Simulation summary

When CdMnTe2 (No. 8) ([010] axis strained by +3.6%, remaining dimensions unchanged) is calculated with DFT-PBEsol, the theoretical bandgap is 1.0 eV. In experiments on unstrained CdMnTe2 (alloy, F-43m), the band gap is 2.1 eV (293 K, optical absorption edge). When ZrTaSi2 (Pmmm) is calculated with PET-MAD-S 1.6 (machine-learned potential), the incompressibility is 128 GPa.